Computed values

compound; space group; case; theory; computed band gap [eV]; experiment
GaAlAs2; Pmm2; on the lattice of GaAlP2; DD-r2SCANH; 1.98; -
Ga5IrLa; No. 123; keeping the LaCoGa5 lattice; HSE03; 0.00; -
Au2In2SeS3; Cm; -; TASK; 2.86; -
BaS3; Cmcm; -; DFT (r2SCAN); 1.16; BaS3 (P-421m): optical gap = 2.6 eV (give or take 0.1, at room temperature, from a Tauc plot of transmittance, on a polycrystalline film)
ordered Mg0.6Zn0.4O; No. 139; at 6 GPa; GW (G0W0@PBEsol); 4.32; -
Al4CO4; Cmc21; -0.5% biaxial strain in the (001) plane; HISS; 5.87; -
CaP; No. 12; keeping the BaP lattice; hybrid DFT (HSE06); 0.43; -
ordered In0.4Ga0.4Al0.2Sb; No. 160; -; hybrid DFT (HSE06); 0.31; -
H4SnAs2F2; No. 12; -; DFT (PBEsol); 0.28; -
HfZrZn; P63/mmc; on the lattice of HfZrAl; hybrid DFT (HSE06); 0.00; -
MnSr2O2Cl2; No. 139; +1.6% axial strain along [001] at fixed cross-section; hybrid DFT (HSE06); 1.32; -
Ga2Sc6O; No. 225; -; rSCAN; 0.00; -